First-principles data

We ran DFT (r2SCAN) on ruthenium antimonide (RuSb) in Pnma, orthorhombic and found that its volume is 18 Å³/atom. When it is measured, the volume is 18.15 Å³/atom (diffraction). We ran DFT (r2SCAN) on tetragonal magnesium orthotitanate and found that its volume is 11 Å³/atom. When a disordered solid solution of VFeO3 in R-3c, rhombohedral is calculated with r2SCAN+U, the volume is 10 Å³/atom. When SrMg2O3 in Immm is calculated with DFT (r2SCAN), the volume is 12 Å³/atom. We ran r2SCAN+rVV10 on C14H9F3N3 in P-1, triclinic and found that its volume is 10 Å³/atom. We ran r2SCAN+rVV10 on ScSiSe3 in R-3, rhombohedral and found that its volume is 24 Å³/atom. We ran DFT (r2SCAN) on a random alloy of Al0.883Ga0.117N in P63mc and found that its volume is 11 Å³/atom. When a disordered solid solution of Cu2Zn0.625Mg0.375SiS4 in Pmn21, orthorhombic is calculated with DFT (r2SCAN), the volume is 18 Å³/atom. We ran DFT (r2SCAN) on a disordered solid solution of CuB(S0.8905Se0.1095)2 in I-42d, tetragonal and found that its volume is 14 Å³/atom. When GeSb4S7 in P21/m is calculated with r2SCAN+rVV10, the volume is 24 Å³/atom. We ran r2SCAN+rVV10 on Sn2SeS3 in Pm, monoclinic and found that its volume is 24 Å³/atom. When a disordered solid solution of Lu0.875Gd0.125TaO4 in P2/c, monoclinic is calculated with DFT (r2SCAN), the volume is 12 Å³/atom.